First-principles data

Compound & Space group & System & Theory & Remark & Result & experimental value \\
\hline
monoclinic Sr2NiRh & P2_1/m & - & r2SCAN & - & magnetic moment 0.0 μB/atom & - \\
K2TaCl6 & I4/mmm & - & r2SCAN & - & computed band gap 0.2 eV & - \\
D019 Fe3Ge & P63/mmc & - & r2SCAN & - & largest atomic moment 2.67 μB; magnetisation 1.81 T; size of the spin polarisation at Fermi level 25 %; lead of parallel spins over the best other order 66 meV per magnetic atom & ordered moment 2 μB (hexagonal kagome, Mn3Sn type, for Fe), saturation moment per atom 1.65 μB (hexagonal D0_19 (ε), 0 K) \\
stannite-type Cu2CdSiTe4 & - & - & HSE06, with r2SCAN's spin-orbit correction & - & computed band gap in the cell 1.12 eV & - \\
Sc4Os7Ge6 & Im-3m & - & r2SCAN & - & formation energy -0.5 eV/atom & - \\
monoclinic ordered ZnSiAs0.5P1.5 & C2 & - & r2SCAN+rVV10 & - & computed band gap 1.4 eV & - \\
Ta4BeGa & P4/mcc & - & r2SCAN & - & density of Ta d states at the Fermi level 0.636 per eV per Ta atom & - \\
Cu2CdSiTe2Se2 & Fmm2 & - & HSE06 & - & computed least direct gap 1.16 eV; computed band gap with spin-orbit coupling 1.04 eV & - \\
tetragonal SrMn2Sb2 & I4/mmm & - & HSE06 & - & computed band gap 0.7 eV & - \\
monoclinic Cr2TiSe4 & Cm & - & r2SCAN & - & volume 20 Å³/atom & - \\
triclinic TlSr2IrO6 & P-1 & - & r2SCAN & - & shear modulus 33 GPa; Young's modulus 91 GPa & - \\
hexagonal AlHf4N3 & P6_3/mmc & - & r2SCAN & - & volume 14 Å³/atom & - \\
BeCdSi2P4 & I-42m & - & AFQMC on cohesion (against r2SCAN) & - & correction by AFQMC to the cohesive energy 0.08 eV per atom & - \\
bazirite (BaZrSi3O9) & - & (10-10) slab & r2SCAN & may be polar & surface energy 1.6 J/m2 & - \\
orthorhombic Sc3Au4Zn2 & Amm2 & - & r2SCAN & - & mean linear thermal expansion at 300 K in the full quasi-harmonic approximation by r2SCAN 15.0 10⁻⁶/K; share of the positive part of the expansion at 300 K that modes with a negative Grüneisen parameter cancel, by r2SCAN 0.00 % & - \\
tetragonal CsBa2Ga2F11 & I4/mmm & - & HSE06 & - & computed band gap 8.6 eV & - \\
Li8Fe4O11 & P1 & - & r2SCAN & - & magnetic moment 0.0 μB/atom & - \\
Mn(NO3)2 & Pa-3 & - & r2SCAN+U & - & shear modulus 10 GPa; Young's modulus 28 GPa & - \\
orthorhombic Y3AlO6 & Cmc2_1 & - & r2SCAN & - & shear modulus 71 GPa; Young's modulus 184 GPa & - \\
B11 TiAu & P4/nmm & - & r2SCAN & - & magnetic moment 0.0 μB/atom & - \\
orthorhombic Ba2SnSe3F2 & Pnma & - & r2SCAN+rVV10 & - & shear modulus 23 GPa; Young's modulus 59 GPa & - \\
cubic Ti3Zn2N & P4_132 & - & r2SCAN & - & shear modulus 107 GPa; Young's modulus 260 GPa & - \\
CaCd2As2 & P-3m1 & (10-11) surface & r2SCAN+rVV10 & - & ionization potential 4.1 eV & - \\
cubic RbCaF3 & Pm-3m & - & r2SCAN+rVV10 & - & density 3.50 g/cm³; energy above competing phases -7 meV/atom; cohesive energy 4.90 eV/atom & density 3.429 g/cm³ (cubic perovskite, 298 K, X-ray density) \\